DFT results

According to BLYP, MgAl₂CGe (space group P3m1) (at 1.5 GPa) has a volume of 16.3 Å³ per atom. According to LDA, AlInPAs (space group R3m) (+0.8% equibiaxial strain in (112̄0)) has a volume of 23.8 Å³ per atom. According to PBE, WVSi₂ (space group Pmc2₁) has a volume of 13.9 Å³ per atom. According to PBEsol, GeSi3O8 (space group Immm) has a volume of 8.2 Å³ per atom. According to PBEsol, Al₅InN₆ (space group P4/mmm) has a volume of 9.2 Å³ per atom. At the PET-MAD-S 1.6 (machine-learned potential) level, NbRhCoAg (space group Pmmm) (+2% equibiaxial strain in (001)) shows a volume of 14.6 Å³ per atom. At the PBEsol level, Cu₂In₂S₃Se (space group C2) (-1.5% equibiaxial strain in (001)) shows a volume of 21.3 Å³ per atom. At the PBE level, Sr₂TiOsS₆ (space group I4/m) shows a volume of 20.8 Å³ per atom. According to PW91, Fe₂Ni (space group Fd3̄m) has a volume of 11.8 Å³ per atom. At the PET-OMAD-S (machine-learned potential) level, beta-quartz SiO₂ (-0.5% uniaxial deformation along [112̄0]) shows a volume of 13.8 Å³ per atom. Experimentally, unstrained SiO2 (P6222) has a volume of 13.23 Å³/atom (diffraction). According to MACE-MPA-0 (machine-learned potential), Ga₄Al₂SbAs₅ (space group P3m1) has a volume of 24.5 Å³ per atom. According to PBEsol, Sc2PCl3 (space group P4/mmm) (+1.5% uniaxial strain along [110]) has a volume of 22.0 Å³ per atom.